DFT results

compound & symmetry & system & observed & theory & remark & result \\
\hline
rock-salt YAs & Fm-3m & (001) surface, 14.6 Å film & - & DFT (PBE) & - & mean distance to the nearest neighbour 2.873 Å; distance between the film's outermost nuclei 11.79 Å; shortest distance between two atoms 2.817 Å \\
WMoS2Te2 & P-6m2 & Nb substituting for Mo, 1 in 4 & - & optB88-vdW & - & substitution energy -1.54 eV \\
FeNiB$_2$ & P2$_1$/m & (0 1 0) facet, 7.5 Å film & - & DFT-LDA & doubtful: it includes the strain energy of another functional's geometry & surface energy 3.55 J/m² \\
BN & - & sheet & - & DFT (PBEsol) & - & electron affinity 1.26 eV \\
SrCaSbI & P4/mmm & - & - & PET-MAD-S 1.6+D3(BJ) (machine-learned potential) & - & bulk modulus 35 GPa \\
fcc Mg & - & neutral O interstitial (O$_{\mathrm{i}}$), 27-atom cell & - & DFT (PBEsol) & - & largest shift of a host atom 0.057 Å \\
GeSi$_4$C & Imm2 & - & - & DFT-LDA & - & calculated band gap 0.00 eV \\
In$_4$AlP$_4$Sb & Cm & (0 1 0) facet, 6.3 Å film & - & DFT (PBE) & - & electron affinity 4.52 eV \\
MgV$_2$O$_6$ & C2/m & - & formation enthalpy = -2200.5 kJ/mol (298 K) & BLYP & doubtful: it includes the strain energy of another functional's geometry & formation energy -2.61 eV per atom \\
CaCdF$_4$ & Pmmn & (1 0 0) facet, 7.8 Å film & - & PBE0@PBE & - & ionization potential 9.20 eV \\
Mo$_6$IrAu & Pm-3 & Li on the Au site (Li$_{\mathrm{Au}}$), 1 in 4 & - & DFT (PBE) & - & lattice constant a 5.003 Å; mean distance from the doped site to its 12 nearest neighbours 2.739 Å; change in volume per atom -1.264 % \\
LiMnAs & P4/nmm & (1 0 0) facet, 9.6 Å film & - & DFT (PBE) & not the ground state & work function 3.33 eV \\
SnSiS$_2$TeSe & - & free-standing 2D crystal & - & vdW-DF-C09 & doubtful: it includes the strain energy of another functional's geometry & energy of mixing from SnSiS2Se2 and SnSiS2Te2 as such sheets -7.096 meV/atom \\
L12 Pd3Au & Pm-3m & neutral Au vacancy, 32-atom cell & - & r2SCAN meta-GGA & - & mean outward shift of the defect site's first shell of neighbours -0.057 Å; largest shift of a host atom 0.057 Å \\
AlB3N4 & - & sheet & - & PBE+D3(BJ) & doubtful: it includes the strain energy of another functional's geometry & energy of mixing from BN and AlN as such sheets 266.8 meV/atom \\
Bi$_2$Se$_3$ & Pnma & - & Bi2Se3 (tetradymite, R-3m): band gap = 0.27 eV (298 K) & HSE06@PBE & - & calculated widest gap near the Fermi level 1.318 eV; calculated gap between filled and empty levels 1.318 eV \\
Na$_4$H$_3$F & Pm-3m & - & - & DFT (PBEsol) & - & hole mass (harmonic mean over directions) 1.415 m_e; shear modulus (Hill average) 22.51 GPa; Young's modulus (Hill average) 53.85 GPa; highest zone-centre vibration of the computed cell 841.8 cm⁻¹; energy of mixing from NaF and NaH in the Fm-3m structure 6.951 meV/atom; Poisson's ratio (Hill average) 0.196 \\
Tl$_2$Ti$_2$AsPSe$_{10}$ & Cm & - & - & AM05 & - & hole mass (harmonic mean over directions) 1.026 m_e; energy of mixing from TlTiPSe5 and TlTiAsSe5 in the P-1 structure 0.406 meV/atom \\
HfZrTiN$_3$ & Imm2 & (0 1 0) facet, 9.0 Å film & - & DFT (PBE) & - & work function 2.33 eV \\
MoSSe & P-6m2 & Al on the Mo site (Al$_{\mathrm{Mo}}$) (next to 6 S), 1 in 8 & MoSSe (P3m1): optical gap = 1.78 eV (film, 1 layer, 0 K, photoluminescence of the neutral exciton) & GFN1-xTB (tight binding) & - & calculated widest gap near the Fermi level 0.372 eV; calculated gap between filled and empty levels 0.000 eV \\
HfO$_2$ & P4$_2$/nmc & (1 0 0) facet, 8.8 Å film & - & PBE+rVV10L & - & ionization potential 5.06 eV \\
CaBrCl & P2/m & (1 1 0) facet, 14.2 Å film & - & DFT-LDA & doubtful: it includes the strain energy of another functional's geometry & surface energy 0.40 J/m² \\
Ni2CuAl3 & Cmmm & neutral Cu vacancy, 24-atom cell, from the pure elements & - & DFT (PBE) & doubtful: it includes the strain energy of another functional's geometry & formation energy 0.19 eV \\
YSc$_4$N$_5$ & Immm & (0 1 0) facet, 9.2 Å film & - & revTPSS & doubtful: the gap is so narrow that the bands may be crossed or inverted & calculated band gap 0.12 eV \\